Simulation summary

* LiScMg₂Cr₄Si₄ (No. 6): DFT (r2SCAN) atomic volume 17 Å³ per atom
* V₃Se₅ (No. 15): r²SCAN+rVV10 atomic volume 20 Å³ per atom
* HSQ (No. 150): DFT (r2SCAN) atomic volume 15 Å³ per atom; vs expt.: H2Si2O3 (R-3): volume = 13.20 Å³/atom (diffraction)
* Ba2SrFeN3 (P-1): DFT (r2SCAN) atomic volume 21 Å³ per atom
* Be₃(BO₃)(CO₃)(OH) (No. 4): hybrid DFT (HSE06) atomic volume 11 Å³ per atom
* AlHfVO₆ (No. 149): DFT (r2SCAN) atomic volume 10 Å³ per atom
* AgTiNbO₅ (No. 12): DFT (r2SCAN) atomic volume 14 Å³ per atom
* RbTiCdAs₂ (No. 93): DFT (r2SCAN) atomic volume 28 Å³ per atom
* Tl₃Co(OH)₁₂ (No. 148): r²SCAN+rVV10 atomic volume 9 Å³ per atom
* Cu₃Zn₂O₅ (No. 10): DFT (r2SCAN) atomic volume 11 Å³ per atom
* KFeO2 (Cc): r²SCAN+U atomic volume 16 Å³ per atom; vs expt.: KFeO2 (Pbca): volume = 15.55 Å³/atom (diffraction)
* Mn₄OsPd₃ (No. 107): DFT (r2SCAN) atomic volume 14 Å³ per atom
* RuWO₄ (No. 18): r²SCAN+U atomic volume 10 Å³ per atom
* SnNbF6 (C2/m): HSE06+D3 atomic volume 13 Å³ per atom
* La3Au5Si2 (P-6m2): DFT (r2SCAN) atomic volume 23 Å³ per atom
* K₃MoCr₂H₁₂ (No. 12): DFT (r2SCAN) atomic volume 12 Å³ per atom
* Sr5CoP4 (P1): DFT (r2SCAN) atomic volume 29 Å³ per atom
* Ca₂Bi₂SiO₄(PO₄)₂ (No. 1): r²SCAN+rVV10 atomic volume 14 Å³ per atom
* ZnSbCl7 (C2/c): r²SCAN+rVV10 atomic volume 26 Å³ per atom
* SrSnNbN₃ (No. 164): DFT (r2SCAN) atomic volume 17 Å³ per atom
* EuNb₂V₂ (No. 14): DFT (r2SCAN) atomic volume 21 Å³ per atom
* SrTi₃Ag₅ (No. 63): DFT (r2SCAN) atomic volume 20 Å³ per atom
* Zn₂Ni₂O₅ (No. 8): r²SCAN+U atomic volume 10 Å³ per atom
* TiSi₃ (No. 2): DFT (r2SCAN) atomic volume 15 Å³ per atom